Simulation summary

| Formula | Symmetry | Case | Theory | Remark | Result | experiment |
|---|---|---|---|---|---|---|
| BaAgGa3 | I4mm, No. 107 | biaxially strained by +2.4% in the (001) plane, cell otherwise fixed | DFT-HSE06 | - | lowest ω_opt(Γ) (< 0 if imaginary) 62.54 cm-1 | - |
| BAl3Sb4 | R3m, No. 160 | under an applied pressure of 0.5 GPa | DFT-r2SCAN | without LO-TO splitting | ω_max(Γ) 547 cm-1 | - |
| TiNb2CoIr2Al6 | Cmmm, No. 65 | - | DFT-PBEsol | - | average volume per atom 14.4 Å³/atom | - |
| CrMo4 | R-3m, No. 166 | - | MS-PBEl | - | average volume per atom 14.8 Å³/atom | - |
| alpha-PbO2-type GeO2 | Pbcn | - | DFT-PBEsol | - | static relative permittivity 14.2 | GeO2 (phase not stated): static permittivity 7.44 (in the basal plane, 298 K, infrared) |
| Ba2Al3Ag | R-3m, No. 166 | - | DFT-r2SCAN | - | mass per unit volume 4.976 g/cm3; avg. NN distance rNN 3.160 Å; lattice parameter a 5.945 Å; lattice parameter c 15.16 Å; ⟨d⟩ from the Al site to its 6 NNs 3.000 Å | - |
| ordered Ba0.8Ca0.2O | I4/m, No. 87 | - | DFT-r2SCAN | - | enthalpy of formation -2.79 eV per atom | - |
| Mg2CdIr9 | Imm2, No. 44 | - | DFT-PBEsol | - | average volume per atom 14.5 Å³/atom | - |
| BaZnO2 | R-3m, No. 166 | - | MGGAC | - | calculated Eg^dir 3.579 eV | - |
| CaAl2Te2Se2 | Pnc2, No. 30 | lattice parameters set to SrAl2Te2Se2 values | DFT-PBEsol | - | calculated bandgap 1.86 eV | - |
| CaY2Ru | P4/mmm, No. 123 | - | LAK | - | average volume per atom 29.7 Å³/atom | - |
| RbCN | Pmmn, No. 59 | - | TM | doubtful | average electron effective mass 1.16 m_e | - |
| TlO3Cl | R3m, No. 160 | - | BEEF-vdW | doubtful: it relaxed to a cell whose proportions differ from the given one's by over 8% | average volume per atom 20.1 Å³/atom | - |
| Mg2Zn2S3Te | Cmmm, No. 65 | lattice parameters set to Mg2Cd2S3Te values | PET-OMat-S (machine-learned potential) | - | lowest ω_opt(Γ) (< 0 if imaginary) -135.4 cm-1 | - |
| CsAgC2 | P4/mmm, No. 123 | - | DFT (LDA) | without LO-TO splitting | ω_max(Γ) 2023 cm-1 | CsAgC2 (P42/mmc): highest zone-centre phonon 1965 cm⁻¹ (powder, Raman) |
| LaYGaSn | Amm2, No. 38 | - | MACE-MPA-0 (machine-learned potential) | - | bulk modulus B 52 GPa | - |
| Y2ScPt6Pd3 | C2/m, No. 12 | +1.5% (010) biaxial strain | DFT-PBEsol | - | average volume per atom 16.6 Å³/atom | - |
| Hg3SeTe2 | P3m1, No. 156 | - | DFT-HSE06 | doubtful: it includes the strain energy of another functional's geometry | enthalpy of formation -0.27 eV per atom | - |
| Ga2Al2As3Sb | C2 | -1% biaxial strain in the (001) plane | PET-OMAD-S+D3(BJ) (machine-learned potential) | - | average volume per atom 23.2 Å³/atom | - |
| FeCoB2 | Imm2, No. 44 | - | DFT-r2SCAN | - | isotropic aggregate VS 4.222 km s⁻¹; ΘD (elastic) 692.6 K | - |
| KTlBa2Br6 | R3, No. 146 | - | r2SCAN-L | - | enthalpy of formation -2.10 eV per atom | - |
| AgSiP | R3m | - | PET-OMat-S+D3(BJ) (machine-learned potential) | - | lowest ω_opt(Γ) (< 0 if imaginary) 78.27 cm-1 | - |
| ScHf3Zr2 | P-62m, No. 189 | - | DFT-PBEsol | - | bulk modulus B 99 GPa | - |
| La2InNiB2N2 | P-4m2, No. 115 | - | DFT-HSE06 | - | average volume per atom 14.5 Å³/atom | - |
| Mg4Zn3O7 | I4/mmm, No. 139 | biaxially strained by -4.5% in the (001) plane, cell otherwise fixed | rigid-ion Morse (force field) | - | ΔE vs. the undeformed cell 60.52 meV/atom; mean biaxial stress (tension positive) -26.83 GPa | - |
| YGa4N5 | I4/m, No. 87 | - | OFR2 | - | average electron effective mass 0.26 m_e | - |
| Fr4ZnP2 | R-3m, No. 166 | - | DFT-PBEsol | - | bulk modulus B 15 GPa | - |
| V6AlGe | Amm2, No. 38 | - | DFT-HSE06 | - | calculated bandgap 0.00 eV | - |
| Cu2ZnAl2Se5 | Cm, No. 8 | - | DFT-PBEsol | without LO-TO splitting | ω_max(Γ) 381 cm-1 | - |
| Ba2SeH2 | I4/mmm | -0.5% biaxial strain in the (100) plane | HISS | - | average volume per atom 23.9 Å³/atom | - |
| YCuNiP2 | I-4m2 | - | DFT-PBEsol | - | enthalpy of formation -0.90 eV per atom | - |
| Ga3AlPAs3 | Amm2 | +0.75% biaxial strain in the (001) plane | DFT-r2SCAN | - | average volume per atom 22.3 Å³/atom | - |